Computed values

Crystal	Space group	System	Theory	Result	experimental value
NdNi4B	P6/mmm	-	DFT (PBE)	cell volume per atom 12.8 A^3/atom	volume = 12.74 Å³/atom (diffraction)
MgZnSe2	No. 8	-	DFT (PBEsol)	unit-cell edge length a 15.10 Å; b-axis lattice constant 4.086 Å; c-axis length 7.109 Å; D_calc 4.240 g/cc; average nearest-neighbor distance ⟨dNN⟩ 2.475 Å; β (conventional cell) 117.8 degrees	-
PdAuAgBi	R-3m	at 10 GPa	DFT (PBE)	cell volume per atom 18.2 A^3/atom	-
HfZrO4	No. 115	+3% uniaxial strain along [110]	DFT (PBE)	cell volume per atom 11.7 A^3/atom	-